compound & space group & case & expt. & method & remark & result \\
\hline
Bi1 I2 La1 O2 & P4mm, #99 & (100) slab & - & r²SCAN+D4 & perhaps lowered by a distortion & surface energy 0.6 J/m2 \\
GaAlSb$_{2}$ (gallium aluminum antimonide) & I-42d, #122 & (211) slab & - & r²SCAN+rVV10 & - & surface energy 0.8 J/m2 \\
CdZn$_{3}$S$_{4}$ (cadmium zinc sulfide) & I-42m, #121 & - & Cd0.25Zn0.75S (alloy, P63mc): band gap 3.2 eV (film, optical absorption) & hybrid DFT (HSE06) & - & calculated least direct gap 2.95 eV; calculated band gap with spin-orbit coupling 2.92 eV \\
intermetallic Ta$_{3}$Co$_{2}$Hg$_{2}$ & I4/mmm, #139 & - & - & DFT (r2SCAN) & - & volume 17 Å³/atom \\